YRu2GeAs (space group I4mm, #107) | HSE03 | atomic volume: 17.3 Å^3/atom
LiMgInO3 (space group Imm2) | DFT-HSE06 | atomic volume: 10.2 Å^3/atom
InAl2GaBAs5 (space group Cm), +1% biaxial strain in the (001) plane | DFT-PBEsol | atomic volume: 21.8 Å^3/atom
Co2NiCu3Sn6 (space group R-3), at 16 GPa | DFT-PBEsol | density of states N(E) averaged over approximately EF ± 0.4 eV: 0.479 states/eV per atom
ScNi2Ga2 (space group I4/mmm, #139) | DFT-PBEsol (remark: without LO-TO splitting) | highest Γ-point phonon frequency: 278 cm^-1
RhO2F6 (space group P-1, #2), 4 GPa | rVV10 | net spin moment: 0.11 μB per atom
PbO (space group Pnma, #62) | EV93 | calculated band-gap energy: 2.00 eV; vs observed: PbO (phase not stated): band gap = 1.9 eV (298 K)
CaFe2O4-type SrY2O4 | DFT-r2SCAN | E_f: -3.64 eV/atom
TeO3 (space group R-3c, #167), 2 GPa | DFT-PBEsol | bulk modulus B: 109 GPa
MgAl2SeS3 (space group Cm, #8) | DFT-PBEsol | electron effective mass m*: 0.35 mₑ
Sc4SiSe3 (space group I4/mmm, #139) | DFT-r2SCAN | a-axis length: 5.449 angstrom | unit-cell parameter c: 11.01 angstrom | ρ: 4.518 g/cm³ | mean distance to the closest neighbouring atom: 2.683 angstrom | smallest first-neighbour distance of silicon: 2.612 angstrom | distance from silicon to the furthest atom in its first coordination sphere: 2.724 angstrom
Ge2C3 (space group I-4m2) | DFT-PBEsol | calculated lowest direct band-gap energy E_dir: 0.807 eV
SiC (space group I212121), +1% biaxial strain in the (001) plane | DFT-r2SCAN | strain-induced change in total energy: 2.169 meV atom⁻¹ | mean in-plane stress σ∥ (positive = tensile): 3.244 GPa
Hf2ZrTe4SSe (space group Cm) | r2SCAN+D3(BJ) | average distance from S to its 3 nearest neighbors: 2.552 angstrom | average distance from Te to its 3 nearest neighbors: 2.886 angstrom
LaAu2ZnGa2 (space group P-3m1, #164) | DFT-PBEsol | resistivity ρ at 300 K: 35.0 uOhm cm
BaPdZn2 (space group R-3m, #166) | PET-OMAD-S (machine-learned potential) | C44: 12.19 GPa | Hill-averaged Poisson ratio: 0.344 | polycrystalline longitudinal elastic wave velocity vl: 3.320 km/s | isotropic aggregate VS: 1.621 km/s | elastic Debye temperature θD: 189.6 K
PtTe (space group R-3m, #166), +0.8% equibiaxial strain in (0001) | r2SCAN+D3(BJ) (remark: without LO-TO splitting) | highest Γ-point phonon frequency: 176 cm^-1; vs observed: PtTe (R-3m): highest zone-centre phonon = 185.1 cm⁻¹ (film, Raman)
AlNb2B6 (space group P6/mmm), on the lattice of MgNb2B6 | HSEsol | density of states N(E) averaged over approximately EF ± 0.2 eV: 0.210 states/eV per atom
Ti3SeO5 (space group P31m, #157) | rVV10 | E_f: -2.71 eV/atom
Cs2TaSCl5 (space group I4mm, #107) | TPSS | calculated band-gap energy: 2.45 eV
HfMo2C2N (space group P3m1, #156) | DFT-PBEsol | atomic volume: 10.9 Å^3/atom
FrNiH (space group Cmcm, #63), at the lattice parameters of FrPdH | DFT-r2SCAN | frequency of the lowest Γ-point optical mode (negative values denote imaginary frequencies): 15.97 cm^-1
BeCdO2 (space group I-42d, #122), [100] axis strained uniaxially by -2% | DFT-r2SCAN | strain-induced change in total energy: 1.806 meV atom⁻¹ | stress along the uniaxial loading direction (positive for tension): -2.668 GPa
Zr2TiS2Se4 (space group P3m1, #156) | DFT-r2SCAN (remark: doubtful: it includes the strain energy of another functional's geometry) | E_f: -1.54 eV/atom